Computed values

| crystal | symmetry | functional | atomic volume [A^3/atom] | measured |
|---|---|---|---|---|
| SnSb2Se2Te2 | R3m | rVV10 | 31.3 | - |
| Sc5InN6 | C2/m | DFT-LDA | 11.2 | - |
| MnSb | P63/mmc | SevenNet-0 (machine-learned potential) | 20.3 | volume = 21.26 Å³/atom (diffraction) |
| ScInAl2N4 | R-3m | DFT (PBE) | 10.4 | - |